## Cu3AsTe4 (I-42m)
r2SCAN meta-GGA results
bulk modulus B$_0$: 57 GPa

## CaTe (F-43m)
r2SCAN meta-GGA results
bulk modulus B$_0$: 27 GPa
experimental value: CaTe (Fm-3m): bulk modulus 42 GPa (powder)